{"formula": "Ca4Co2NiPtN4", "sg": "Fmmm", "xc": "r2SCAN", "crystallographic density Dx [g/cm³]": 5.412, "⟨dNN⟩ [Å]": 2.012, "lattice parameter a [Å]": 6.972, "b-axis lattice constant [Å]": 7.308, "cell parameter along the c axis [Å]": 14.16, "mean Ni–neighbor distance (2 nearest neighbors) [Å]": 1.730}
{"formula": "HfTa4NbC6", "sg": "P3m1", "xc": "r2SCAN", "crystallographic density Dx [g/cm³]": 13.03, "⟨dNN⟩ [Å]": 2.238, "lattice parameter a [Å]": 3.177, "cell parameter along the c axis [Å]": 15.56, "mean Hf-site bond distance (CN = 6) [Å]": 2.288}
{"formula": "NaSnH", "sg": "P21/m", "xc": "r2SCAN", "crystallographic density Dx [g/cm³]": 3.667, "⟨dNN⟩ [Å]": 2.033, "lattice parameter a [Å]": 5.013, "b-axis lattice constant [Å]": 4.489, "cell parameter along the c axis [Å]": 6.181, "angle β between the conventional lattice vectors a and c [deg]": 111.7}
{"formula": "GaNbO4 (gallium niobate)", "sg": "C2/m", "xc": "r2SCAN", "crystallographic density Dx [g/cm³]": 5.040, "⟨dNN⟩ [Å]": 1.883, "lattice parameter a [Å]": 12.49, "b-axis lattice constant [Å]": 3.794, "cell parameter along the c axis [Å]": 6.622, "angle β between the conventional lattice vectors a and c [deg]": 107.9, "experiment": "a = 12.66, b = 3.792, c = 6.615 Å (diffraction, on the paper's own axes)"}
{"formula": "BaAgZn6", "sg": "P4/mmm", "xc": "PBEsol", "crystallographic density Dx [g/cm³]": 6.670, "⟨dNN⟩ [Å]": 2.692, "lattice parameter a [Å]": 4.460, "cell parameter along the c axis [Å]": 7.977, "mean Zn-site bond distance (CN = 5) [Å]": 2.611}
{"formula": "Ag2B", "sg": "P63/mmc", "xc": "r2SCAN", "crystallographic density Dx [g/cm³]": 8.794, "⟨dNN⟩ [Å]": 2.293, "lattice parameter a [Å]": 3.059, "cell parameter along the c axis [Å]": 10.56, "mean Ag-site bond distance (CN = 3) [Å]": 2.293}
{"formula": "CaAs2S4", "sg": "R-3m", "xc": "rev-vdW-DF2", "crystallographic density Dx [g/cm³]": 3.566, "⟨dNN⟩ [Å]": 2.620, "lattice parameter a [Å]": 3.737, "cell parameter along the c axis [Å]": 36.76, "mean As-site bond distance (CN = 6) [Å]": 2.634}
{"formula": "KAgNaIrH6", "sg": "F-43m", "xc": "r2SCAN", "crystallographic density Dx [g/cm³]": 5.480, "⟨dNN⟩ [Å]": 1.922, "lattice parameter a [Å]": 7.642, "mean K–neighbor distance (12 nearest neighbors) [Å]": 2.713, "mean Ag–neighbor distance (12 nearest neighbors) [Å]": 2.713}
{"formula": "RbBaSrO6Cl", "sg": "R3m", "xc": "r2SCAN", "crystallographic density Dx [g/cm³]": 4.549, "⟨dNN⟩ [Å]": 1.982, "lattice parameter a [Å]": 5.793, "cell parameter along the c axis [Å]": 16.65, "mean Cl-site bond distance (CN = 6) [Å]": 1.700}
{"formula": "RbKNa4H6", "sg": "C2/m", "xc": "r2SCAN", "crystallographic density Dx [g/cm³]": 1.729, "⟨dNN⟩ [Å]": 2.395, "lattice parameter a [Å]": 6.059, "b-axis lattice constant [Å]": 11.94, "cell parameter along the c axis [Å]": 6.059, "angle β between the conventional lattice vectors a and c [deg]": 102.7}
{"formula": "Lu2Ir3Ga", "sg": "R-3m", "xc": "r2SCAN", "crystallographic density Dx [g/cm³]": 15.99, "⟨dNN⟩ [Å]": 2.664, "lattice parameter a [Å]": 5.492, "cell parameter along the c axis [Å]": 11.88, "mean Lu-site bond distance (CN = 16) [Å]": 3.132}
{"formula": "Ni2Co3", "sg": "I4/mmm", "xc": "PBEsol", "crystallographic density Dx [g/cm³]": 9.274, "⟨dNN⟩ [Å]": 2.384, "lattice parameter a [Å]": 2.890, "cell parameter along the c axis [Å]": 12.62, "mean Ni-site bond distance (CN = 8) [Å]": 2.409}
{"formula": "BaSrCa2As2O", "sg": "I4mm", "xc": "HSE06", "crystallographic density Dx [g/cm³]": 4.322, "⟨dNN⟩ [Å]": 2.707, "lattice parameter a [Å]": 4.663, "cell parameter along the c axis [Å]": 16.64, "mean As-site bond distance (CN = 9) [Å]": 3.276}
{"formula": "ordered Ga0.6Al0.4N", "sg": "I-4m2", "xc": "r2SCAN", "crystallographic density Dx [g/cm³]": 5.035, "⟨dNN⟩ [Å]": 1.919, "lattice parameter a [Å]": 3.147, "cell parameter along the c axis [Å]": 22.20, "mean Ga-site bond distance (CN = 4) [Å]": 1.944}
{"formula": "Na2Be2SbAs", "sg": "P-6m2", "case": "superlattice with 1/1 periodicity", "xc": "r2SCAN", "crystallographic density Dx [g/cm³]": 3.446, "⟨dNN⟩ [Å]": 2.598, "lattice parameter a [Å]": 3.998, "cell parameter along the c axis [Å]": 9.073, "mean As–neighbor distance (3 nearest neighbors) [Å]": 2.308, "mean Sb–neighbor distance (3 nearest neighbors) [Å]": 2.308}
{"formula": "BaNi2Si2", "sg": "C2/m", "xc": "r2SCAN", "crystallographic density Dx [g/cm³]": 5.232, "⟨dNN⟩ [Å]": 2.464, "lattice parameter a [Å]": 5.317, "b-axis lattice constant [Å]": 6.455, "cell parameter along the c axis [Å]": 6.127, "angle β between the conventional lattice vectors a and c [deg]": 110.2}